formula; symmetry; case; observed; method; mean atomic volume [Å³ per atom]
Au7Cu3 intermetallic; C2; under biaxial strain of -1.5% in the (100) plane; -; EAM (force field); 14.8
copper manganese platinum sulfide Cu2MnPtS4; I-42m; -; -; MACE-MPA-0 (machine-learned potential); 18.6
rhombohedral antimony; R-3m; pressure: 6 GPa; Sb (R-3m) at ambient pressure: volume = 30.20 Å³/atom (diffraction); PBE+D3; 27.5
GeSn2N4; I-42d; -; -; r2SCAN+rVV10; 13.2
GeSi2N4; Pm; under biaxial strain of -1% in the (100) plane; -; PBEsol; 11.1
wurtzite zinc selenide; P6_3mc; under biaxial strain of +2% in the (0001) plane; unstrained ZnSe (P63mc): volume = 22.39 Å³/atom (diffraction); PBEsol+D3; 23.0
C15 ZrFe2; Fd-3m; -; volume = 14.83 Å³/atom (diffraction); PBEsol; 13.9
tantalum germanide TaGe; F-43m; -; -; PBE; 25.0
Heusler FeCo2Ge; Fm-3m; at 2.5 GPa; -; CHGNet 0.3.0 (machine-learned potential); 11.6
cinnabar-type cadmium telluride; -; under biaxial strain of +0.75% in the (0001) plane; unstrained CdTe (F-43m): volume = 34.01 Å³/atom (diffraction); Stillinger-Weber (force field); 32.7
MnFePt6 intermetallic; P4/mmm; -; -; PBEsol; 14.4
BAlAsSb; P3m1; pressure: 4 GPa; -; PBE; 20.2